Calculated properties

SnLaLi (F-43m)
functional: GGA-PBE
mean atomic volume: 27.0 Å³/atom

Ni3Ga4 (Ia-3d)
functional: r²SCAN
mean atomic volume: 13.0 Å³/atom
lab value: volume 13.27 Å³/atom (diffraction)

In<sub>2</sub>LiRbO<sub>4</sub> (R3m)
functional: r²SCAN
mean atomic volume: 13.7 Å³/atom

TaAg<sub>3</sub>Se<sub>4</sub> (P-43m)
functional: r²SCAN+rVV10
mean atomic volume: 29.1 Å³/atom

Pb2CdF6 (P21/c)
functional: r²SCAN
mean atomic volume: 16.3 Å³/atom

Li2BaLaGe3 (Cmcm, no. 63)
functional: GGA-PBE
mean atomic volume: 23.9 Å³/atom

Os<sub>4</sub>Mn<sub>5</sub>Re (Cmmm)
functional: r²SCAN
mean atomic volume: 13.5 Å³/atom

Mg2Zn11 (Pm-3)
functional: r²SCAN
mean atomic volume: 15.2 Å³/atom
lab value: volume 16.04 Å³/atom (diffraction)

Zr<sub>4</sub>LiSe<sub>5</sub> (R3m)
functional: r²SCAN
mean atomic volume: 20.0 Å³/atom

ZrSrSb (I4/mmm)
functional: GGA-PBE
mean atomic volume: 29.8 Å³/atom

ZrCu<sub>2</sub>Br<sub>6</sub> (R-3)
functional: vdW-DF-cx
mean atomic volume: 26.6 Å³/atom

GaAg<sub>9</sub>TeS<sub>5</sub> (P2<sub>1</sub>3)
functional: r²SCAN+rVV10
mean atomic volume: 19.9 Å³/atom

Pd<sub>5</sub>Y<sub>3</sub> (Cmcm)
functional: r²SCAN
mean atomic volume: 19.6 Å³/atom

Ir<sub>4</sub>LiKB<sub>4</sub> (P4/mmm)
functional: GGA-PBE
mean atomic volume: 15.0 Å³/atom

Cu<sub>9</sub>K<sub>2</sub>S<sub>6</sub> (Pmm2)
functional: r²SCAN
mean atomic volume: 17.7 Å³/atom

ZrYSi<sub>2</sub> (P2<sub>1</sub>/m)
functional: GGA-PBE
mean atomic volume: 19.6 Å³/atom